Lu2SiGe (Pmn21, #31) | SevenNet-l3i5 (machine-learned potential) | lowest Γ-point phonon frequency excluding acoustic modes (imaginary reported as negative): 67.85 cm⁻¹
Ta3VO10 (Pm, #6) | PET-OMat-S (machine-learned potential) | lowest Γ-point phonon frequency excluding acoustic modes (imaginary reported as negative): -63.12 cm⁻¹
Al3NPAs (P3m1, #156) | r2SCAN meta-GGA | lowest Γ-point phonon frequency excluding acoustic modes (imaginary reported as negative): 80.45 cm⁻¹
half-Heusler HfPdSn | r2SCAN meta-GGA | lowest Γ-point phonon frequency excluding acoustic modes (imaginary reported as negative): 151.1 cm⁻¹
Cu2ZnTiS4 (Pmn21, #31) | DFT (PBEsol) | lowest Γ-point phonon frequency excluding acoustic modes (imaginary reported as negative): 52.30 cm⁻¹
dhcp aluminum | EAM (force field) | lowest Γ-point phonon frequency excluding acoustic modes (imaginary reported as negative): 75.39 cm⁻¹
Fe3Co4PtNi4 (Pmm2, #25) | SevenNet-0 (machine-learned potential) | lowest Γ-point phonon frequency excluding acoustic modes (imaginary reported as negative): 67.38 cm⁻¹
HfZr3O8 (C222) | SevenNet-l3i5 (machine-learned potential) | lowest Γ-point phonon frequency excluding acoustic modes (imaginary reported as negative): 106.2 cm⁻¹
Ta4GeC3 (P-43m, #215), uniaxial [001] strain of +1.5%, laterally clamped | DFT-LDA | lowest Γ-point phonon frequency excluding acoustic modes (imaginary reported as negative): 97.59 cm⁻¹
Al6PAs2Sb3 (P3m1) | DFT (PBEsol) | lowest Γ-point phonon frequency excluding acoustic modes (imaginary reported as negative): 35.37 cm⁻¹
KYMo2O6 (P4/mmm, #123) | MACE-MPA-0 (machine-learned potential) | lowest Γ-point phonon frequency excluding acoustic modes (imaginary reported as negative): -135.6 cm⁻¹
Na2MgCd (P63/mmc, #194) | DFT-LDA | lowest Γ-point phonon frequency excluding acoustic modes (imaginary reported as negative): 41.76 cm⁻¹
trigonal tellurium (P3121, #152), (0001) biaxial strain, ε∥ = +2%, ε⊥ = 0 | r2SCAN meta-GGA | lowest Γ-point phonon frequency excluding acoustic modes (imaginary reported as negative): 77.04 cm⁻¹
Li3As (P6/mmm) | DFT (PBEsol) (remark: doubtful) | lowest Γ-point phonon frequency excluding acoustic modes (imaginary reported as negative): 67.25 cm⁻¹
HgSnCO (R3m, #160), under +3.6% shear between [1-100] and [0001] | r2SCAN meta-GGA | lowest Γ-point phonon frequency excluding acoustic modes (imaginary reported as negative): 29.63 cm⁻¹
hcp scandium (P63/mmc, #194), pressurized to 3 GPa | DFT (PBE) | lowest Γ-point phonon frequency excluding acoustic modes (imaginary reported as negative): 136.5 cm⁻¹
cubic barium titanate (Pm-3m, #221), uniaxial [110] strain of -1.6% | rigid-ion Morse (force field) | lowest Γ-point phonon frequency excluding acoustic modes (imaginary reported as negative): 189.8 cm⁻¹
Ta2HfNbCo6Ge2 (P3m1, #156) | MACE-MPA-0 (machine-learned potential) | lowest Γ-point phonon frequency excluding acoustic modes (imaginary reported as negative): 62.62 cm⁻¹
tungsten disulfide (P63/mmc, #194), (0001)-plane biaxial strain: -2.4% | PET-MAD-S 1.6+D3(BJ) (machine-learned potential) | lowest Γ-point phonon frequency excluding acoustic modes (imaginary reported as negative): 18.68 cm⁻¹
LiSb2 (Pa-3, #205) | PET-OMAD-S (machine-learned potential) | lowest Γ-point phonon frequency excluding acoustic modes (imaginary reported as negative): -61.40 cm⁻¹
Ti2SiGe (P2/m), -1.5% biaxial strain in the (001) plane | DFT (PBE) | lowest Γ-point phonon frequency excluding acoustic modes (imaginary reported as negative): 88.77 cm⁻¹
zincblende gallium antimonide, (110)-plane biaxial strain: +1.6% | PBE+D4 (remark: doubtful: the pseudopotential, basis or grid may have caused an error) | lowest Γ-point phonon frequency excluding acoustic modes (imaginary reported as negative): 220.2 cm⁻¹
beta-Ge3N4 (P63/m) | r2SCAN+D3(BJ) | lowest Γ-point phonon frequency excluding acoustic modes (imaginary reported as negative): 112.6 cm⁻¹ | average electronic part of the relative permittivity: 4.748 | zero-frequency electronic refractive index (directional average): 2.179; vs observed: Ge3N4 (Fd-3m): refractive index 2.4 (Brillouin scattering combined with laser ultrasonics)
BaPbTi2O6 (Pmm2, #25), at the lattice parameters of SrPbTi2O6 | DFT (PBE) | lowest Γ-point phonon frequency excluding acoustic modes (imaginary reported as negative): 69.20 cm⁻¹ | average electronic part of the relative permittivity: 5.704 | zero-frequency electronic refractive index (directional average): 2.388